DFT results

With DFT-PBE, we obtain for PbCd2ZnSe4 in P3m1 (at 3 GPa) a volume of 28 A^3/atom.
Experimentally, AsIn (F-43m) has a volume of 27.79 Å³/atom (diffraction). With DFT (LDA), we obtain for WZ AsIn a volume of 27 A^3/atom.
Experimentally, CSi (24-layer polytype, R3m) has a volume of 10.37 Å³/atom (diffraction). With DFT-PBEsol, we obtain for CSi in P3m1, no. 156 a volume of 11 A^3/atom.
Calculations on HfZrTi2NbN5 in Imm2 (-1% uniaxial strain along [010]) with PET-OMAD-S (machine-learned potential) yield a volume of 10 A^3/atom.
With MACE-MPA-0 (machine-learned potential), we obtain for PtSnSe in P213 a volume of 22 A^3/atom.
Calculations on Ba2O6TiZr in Fm-3m, no. 225 ((001)-plane biaxial strain: +2%) with DFT-r2SCAN yield a volume of 14 A^3/atom.
With DFT-PBEsol, we obtain for AlAs6In5 in P-4m2, no. 115 a volume of 27 A^3/atom.
Calculations on In2N5Sc2Y in Cm, no. 8 with DFT-PBEsol yield a volume of 12 A^3/atom.
Calculations on C2GeSi in P-6m2, no. 187 ((0001)-plane biaxial strain: +1.5%) with r2SCAN+rVV10 yield a volume of 16 A^3/atom.
As measured, O2Si (C2221) has a volume of 15.08 Å³/atom (diffraction). With DFT-PBE, we obtain for orthorhombic tridymite (O2Si) in C222_1, no. 20 a volume of 16 A^3/atom.
Calculations on MoW in Pmm2, no. 25 (+1.2% [010] uniaxial strain) with PET-OMAD-S (machine-learned potential) yield a volume of 16 A^3/atom.
Calculations on K2Mn3O5Rb2 in P-1, no. 2 with PBE+U yield a volume of 19 A^3/atom.
With DFT-PBEsol, we obtain for N3NbTa3Zr2 in Cm, no. 8 a volume of 14 A^3/atom.
Calculations on CoPS3 in C2/m, no. 12 with rVV10 yield a volume of 18 A^3/atom.
Calculations on C2SiZr in P6_3mc, no. 186 with optB88-vdW yield a volume of 13 A^3/atom.
With rVV10, we obtain for PbZnO2 in P4mm a volume of 17 A^3/atom.
In the lab, SeY (Fm-3m) at ambient pressure shows a volume of 23.19 Å³/atom (diffraction). With PET-OMAD-S (machine-learned potential), we obtain for B1 SeY (at a pressure of 3 GPa) a volume of 22 A^3/atom.
With SevenNet-l3i5 (machine-learned potential), we obtain for ilmenite-type MnNiO3 a volume of 10 A^3/atom.
In experiments on Ba2O4Ti (P21/c), the volume is 17.65 Å³/atom (diffraction). With rigid-ion Morse (force field), we obtain for Ba2O4Ti in I4/mmm, no. 139 a volume of 15 A^3/atom.
Calculations on C5Si4Sn in P3m1, no. 156 (-3% [1-100] uniaxial strain) with PET-MAD-S 1.6 (machine-learned potential) yield a volume of 11 A^3/atom.
Experimentally, GaN (P63mc) has a volume of 11.52 Å³/atom (diffraction). Calculations on β-GaN with rSCAN yield a volume of 12 A^3/atom.
Calculations on AlMo2Ni in Pmm2, no. 25 (at a pressure of 8 GPa) with MACE-MPA-0 (machine-learned potential) yield a volume of 13 A^3/atom.
Calculations on Ge3NdV in P6_3/mmc, no. 194 with DFT-PBE yield a volume of 19 A^3/atom.
Experimentally, unstrained MgO (Fm-3m) has a volume of 9.34 Å³/atom (296 K, diffraction). With DFT (LDA), we obtain for h-MgO in P63/mmc (+1.5% uniaxial strain along [0001]) a volume of 11 A^3/atom.
With DFT-PBEsol, we obtain for AgCl2Na in R3m, no. 160 a volume of 27 A^3/atom.
Measurements on O3SnSr (Pnma) find a volume of 13.13 Å³/atom (diffraction). Calculations on cubic O3SnSr with DFT (LDA) yield a volume of 13 A^3/atom.
Calculations on CFe4SnTi2 in P4/mmm, no. 123 with DFT-PBEsol yield a volume of 11 A^3/atom.
Calculations on AlGaP2 in R3m, no. 160 (-1.5% [1-100] uniaxial strain) with GFN1-xTB (tight binding) yield a volume of 22 A^3/atom.
Calculations on ScHF2 in P4/mmm with DFT (LDA) yield a volume of 15 A^3/atom.
Calculations on BIn4P3Sb2 in Cm, no. 8 with DFT-PBEsol yield a volume of 25 A^3/atom.
With DFT (LDA), we obtain for AsCoZr in F-43m, no. 216 a volume of 16 A^3/atom.
With rev-vdW-DF2, we obtain for Br2Mn in P-3m1, no. 164 (remark: not the ground state) a volume of 26 A^3/atom.